Simulation summary

When tetragonal Ba2MgGe2 [P4/mbm] is calculated with r2SCAN, the total DOS at the Fermi energy is 0.647 per eV per atom.
When Ca3CdS4 [C2/m] is calculated with r²SCAN+rVV10, the ΔEf is -2.0 eV atom⁻¹.
When tetragonal Zr2Au [I4/mmm] is calculated with r2SCAN, the ΔEf is -0.5 eV atom⁻¹.
When orthorhombic potassium pentafluorotellurate (KTeF5) [Pbcm] is calculated with r2SCAN, the volume per atom is 17 Å³ per atom. Experiment gives it a volume of 17.48 Å³/atom (diffraction).
We ran r2SCAN on orthorhombic SrSn (111) [Cmcm] and found that its surface energy is 0.5 J m⁻².
When cubic NiHg (110) [Pm-3m] (no spin) is calculated with PBE, the work function φ is 4.7 eV.
When antifluorite lithium polonide is calculated with r2SCAN, the crystallographic density Dx is 4.90 g/cm^3, the formation energy ΔEcp relative to the most competing phases is -229 meV/atom and the crystal binding energy relative to isolated atoms is 2.78 eV atom⁻¹.
We ran the free ion's multiplets on EuPd3 [Pm-3m] and found that its free-ion μ_eff of the f ion at 300 K is 3.1 μ_B.
We ran VASP (PBEsol with hybrid band edges) on AlN, doped with 10^16 cm⁻³ Mg, grown at 1400 °C with anion share 1 and found that its acceptor level measured from the valence-band edge is 1.22 eV.
We ran r2SCAN on cubic MgNb3O3 (100) [Pm-3m] and found that its surface energy is 1.3 J m⁻².
We ran r2SCAN on monoclinic NiRhSb2Te2 [Pm] and found that its volume per atom is 23 Å³ per atom.
We ran PET-MAD corrected by r²SCAN, by classical dynamics on Li4TeO5 [P-1] and found that its activation energy for Li diffusion with 2% Li vacancies from MD with a DFT-corrected potential is 0.42 eV.